Within DFT (PBE), YNiBN (P4/nmm) is found to have a volume of 11.5 Å³ per atom. Within DFT (r2SCAN), hexagonal CSi3Zr5 (No. 193) is found to have a volume of 17.3 Å³ per atom. NaMnAs (P-62m) was studied in DFT (r2SCAN), where its volume equals 19.4 Å³ per atom. In the lab, NaMnAs (P4/nmm) shows a volume of 20.87 Å³/atom (diffraction). TiBeB2 (Cmcm) was studied in DFT (r2SCAN), where its volume equals 8.3 Å³ per atom. hexagonal Fe2O4Rb (No. 182) was studied in DFT (r2SCAN), where its volume equals 17.0 Å³ per atom. orthorhombic Cu6NaRbS4 (No. 63) was studied in DFT (r2SCAN), where its volume equals 17.4 Å³ per atom. Within DFT (r2SCAN), tetragonal LaN3Y2 (No. 139) is found to have a volume of 16.1 Å³ per atom. rhombohedral Cu4Pd4Pt3 (No. 166) was studied in DFT (r2SCAN), where its volume equals 13.9 Å³ per atom. monoclinic SSc2Se4Zr (No. 12) was studied in r²SCAN+rVV10, where its volume equals 24.1 Å³ per atom. Within DFT (PBE), orthorhombic AlFeNiO4 (No. 74) is found to have a volume of 9.9 Å³ per atom. orthorhombic cesium tin triiodide (No. 62) was studied in r²SCAN+rVV10, where its volume equals 47.5 Å³ per atom. When it is measured, the volume is 43.59 Å³/atom (300 K, diffraction). Within DFT (r2SCAN), triclinic CaMoO7W (No. 1) is found to have a volume of 16.1 Å³ per atom. TiPdIn (P63/mmc) was studied in DFT (PBE), where its volume equals 17.6 Å³ per atom. Within DFT (r2SCAN), K2Ag (P6/mmm) is found to have a volume of 37.9 Å³ per atom. Within DFT (r2SCAN), trigonal CrFeSe2 (No. 164) is found to have a volume of 17.8 Å³ per atom. SrRuGeF (P4/nmm) was studied in DFT (r2SCAN), where its volume equals 19.0 Å³ per atom. Within DFT (r2SCAN), orthorhombic HfLu2O4S (No. 36) is found to have a volume of 13.8 Å³ per atom. tetragonal AsBaCs (No. 129) was studied in DFT (r2SCAN), where its volume equals 45.8 Å³ per atom. Within DFT (PBE), U9Ge2C8 (I4/mmm) is found to have a volume of 15.9 Å³ per atom. tetragonal CuGa2NaTe4 (No. 82) was studied in HSEsol, where its volume equals 29.8 Å³ per atom. Within DFT (r2SCAN), cubic In2Ir (No. 225) is found to have a volume of 21.4 Å³ per atom. Within DFT (PBE), InSiTe3 (R-3) is found to have a volume of 34.6 Å³ per atom. rhombohedral BaRh2Zn (No. 166) was studied in DFT (r2SCAN), where its volume equals 19.1 Å³ per atom. cubic LaMg (No. 227) was studied in DFT (r2SCAN), where its volume equals 30.2 Å³ per atom. As measured, LaMg (Pm-3m) has a volume of 31.29 Å³/atom (diffraction).